{"compound": "Tl2PtBr4", "space_group": "P4/mmm", "method": "r2SCAN", "volume [Å³/atom]": 34.8}
{"compound": "PbGeO4", "space_group": "I41/a", "method": "r2SCAN", "volume [Å³/atom]": 11.3}
{"compound": "Li3Mn2CoP3", "space_group": "P4/nmm", "method": "r2SCAN", "volume [Å³/atom]": 15.2}
{"compound": "LiAlO2", "space_group": "P63mc", "method": "PBE", "volume [Å³/atom]": 8.4, "expt.": "LiAlO2 (P41212): volume 10.52 Å³/atom (diffraction)"}
{"compound": "Cs2NbClF6", "space_group": "Fmm2", "method": "r2SCAN+rVV10", "volume [Å³/atom]": 26.0}
{"compound": "Ni6Ge2C", "space_group": "P-62m", "method": "r2SCAN", "volume [Å³/atom]": 10.5}
{"compound": "Cs2MnF4", "space_group": "I4/mmm", "method": "r2SCANh", "volume [Å³/atom]": 19.6}
{"compound": "Lu3PbB", "space_group": "Pm-3m", "method": "r2SCAN", "volume [Å³/atom]": 23.3}
{"compound": "Na4GeO3(O2)", "space_group": "P-1", "method": "r2SCAN", "volume [Å³/atom]": 13.6}
{"compound": "CuSiB6", "space_group": "Cmce", "method": "HSEsol", "volume [Å³/atom]": 8.8}
{"compound": "Li2MnCl4", "space_group": "Imma", "method": "r2SCAN+rVV10", "volume [Å³/atom]": 20.0}
{"compound": "CsAu", "space_group": "P42/nmc", "method": "r2SCAN", "volume [Å³/atom]": 40.5, "expt.": "CsAu (Pm-3m): volume 38.71 Å³/atom (diffraction)"}
{"compound": "Nb2NiOs5", "space_group": "Pmmn", "method": "r2SCAN", "volume [Å³/atom]": 14.5}
{"compound": "MgAl2Se4", "space_group": "P-3m1", "method": "HSEsol", "volume [Å³/atom]": 23.1}
{"compound": "SrGeO3", "space_group": "Pm-3m", "method": "r2SCAN", "volume [Å³/atom]": 11.0, "expt.": "SrGeO3 (C2/c): volume 15.91 Å³/atom (293 K, diffraction)"}
{"compound": "Li2CaGeO4", "space_group": "I-42m", "method": "HSEsol", "volume [Å³/atom]": 10.5, "expt.": "volume 10.89 Å³/atom (diffraction)"}
{"compound": "Ni6CuBe2", "space_group": "Immm", "method": "r2SCAN", "volume [Å³/atom]": 10.0}
{"compound": "CuAu II", "method": "PBE", "volume [Å³/atom]": 15.0, "expt.": "volume 14.44 Å³/atom (diffraction)"}
{"compound": "NaGeB3", "space_group": "Cm", "method": "r2SCAN", "volume [Å³/atom]": 12.4}
{"compound": "NaAg2AlF6", "space_group": "R-3", "method": "r2SCAN", "volume [Å³/atom]": 12.4}
{"compound": "BaNi2Sn2", "space_group": "I4/mmm", "method": "r2SCAN", "volume [Å³/atom]": 23.4}
{"compound": "ZrNb4Be2Si", "space_group": "Fmm2", "system": "no spin", "method": "r2SCAN", "volume [Å³/atom]": 15.6}
{"compound": "Ta2Ni2SiP", "space_group": "P21/m", "method": "PBE", "volume [Å³/atom]": 13.3}
{"compound": "LiBeN", "space_group": "F-43m", "method": "r2SCAN", "volume [Å³/atom]": 6.8, "expt.": "LiBeN (P21/c): volume 8.58 Å³/atom (diffraction)"}